Computed values

Mn4Ta2O9 (Cc)
functional: HSE06
sizes of the largest moments within atomic spheres (Mn): 4.18 μB
measured: Mn4Ta2O9 (trigonal corundum-derived, P-3c1): ordered moment = 4.8 μB (for Mn, 1 K, powder neutron diffraction)

Ba8Y4CuW3O24 (I4/mmm)
functional: HSE06
sizes of the largest moments within atomic spheres (Cu): 0.76 μB

CeAc(BO3)2 (C2/c)
functional: HSE06
sizes of the largest moments within atomic spheres (Ce): 0.94 μB

NiInGaO4 (Imma)
functional: HSE06
sizes of the largest moments within atomic spheres (Ni): 1.71 μB

NaMnPuBr6 (P-31c)
functional: HSE06
sizes of the largest moments within atomic spheres (Pu): 4.79 μB
sizes of the largest moments within atomic spheres (Mn): 4.56 μB

BaCoP2O7 (P-1)
functional: HSE06
sizes of the largest moments within atomic spheres (Co): 2.60 μB

ScZr9O20 (P1)
functional: HSE06
sizes of the largest moments within atomic spheres (O): 0.25 μB

TlTi5Se8 (C2/m)
functional: HSE06
sizes of the largest moments within atomic spheres (Ti): 0.83 μB